Simulation summary

CsPr₃Ru₆Ir₂Si₆As₂ [P4̄m2] by r²SCAN => formation energy per atom -0.9 eV atom⁻¹
Cs₁₂HfSiTe₂F₁₆ [P4/mmm] by r²SCAN+rVV10 => formation energy per atom -3.0 eV atom⁻¹
Pt₂Hg₃ [R3̄c] by r²SCAN => formation energy per atom 0.0 eV atom⁻¹
Cu₂₈Be₃Ge₅ [Cm] by r²SCAN => formation energy per atom 0.0 eV atom⁻¹
NaSr₂Y₃Ag₃Te₉ [Pnma] by r²SCAN => formation energy per atom -1.3 eV atom⁻¹
Y₄Pt₉Al₂₄ [Amm2] by r²SCAN => formation energy per atom -1.0 eV atom⁻¹
cubic K₂Sn₂O₃ by r²SCAN+rVV10 => formation energy per atom -1.6 eV atom⁻¹
ordered Sr₀.₂₅Ca₀.₇₅Lu₂O₄ [Pmc2₁] by r²SCAN => formation energy per atom -3.6 eV atom⁻¹
SrN [C2/m] by r²SCAN+rVV10 => formation energy per atom -0.7 eV atom⁻¹
Ta₄Se₉ [Cm] by r²SCAN+rVV10 => formation energy per atom -0.8 eV atom⁻¹
ThOTe [P4/nmm] by r²SCAN => formation energy per atom -2.9 eV atom⁻¹
SrRh₃O₆ [Cmcm] by r²SCAN => formation energy per atom -1.4 eV atom⁻¹
Ca₁₅Ti₁₅Tc₂O₄₈ [P1] by r²SCAN => formation energy per atom -3.3 eV atom⁻¹
ordered Ta₀.₂₅Nb₀.₇₅C [Cmmm] by r²SCAN => formation energy per atom -0.7 eV atom⁻¹
Hg₂GeTe₄ [I4̄] by r²SCAN+rVV10 => formation energy per atom -0.1 eV atom⁻¹
Rb4Ir4Pt4Ge3SiAs4 [C2] by r²SCAN => formation energy per atom -0.5 eV atom⁻¹
Ag₄Cd₂Al₃ [R3̄m] by GGA-PBEsol => formation energy per atom -0.1 eV atom⁻¹
Se₄O₇ [P2₁] by r²SCAN+rVV10 => formation energy per atom -0.6 eV atom⁻¹
InTeI [P21/c] by r²SCAN+rVV10 => formation energy per atom -0.5 eV atom⁻¹
Co₂FeSi [Cmcm] by r²SCAN => formation energy per atom -0.4 eV atom⁻¹; vs experiment: Co2FeSi (Fm-3m): formation enthalpy = -154 kJ/mol, or -0.398 eV/atom (powder, 298 K, high-temperature direct synthesis calorimetry)
3R-GaSe by r²SCAN+rVV10 => formation energy per atom -0.7 eV atom⁻¹; vs experiment: GaSe (phase not stated): formation enthalpy = -35 kcal/mol (298 K, combustion calorimetry)
AgCuSiSe₃ [Cc] by HSE => formation energy per atom -0.4 eV atom⁻¹
Ba₂₀Bi₃Sc₈O₂₈ [Pmmm] by r²SCAN => formation energy per atom -3.0 eV atom⁻¹
Sr₁₂Ga₄Al₁₀O₃₂Te [I4̄] by r²SCAN => formation energy per atom -3.0 eV atom⁻¹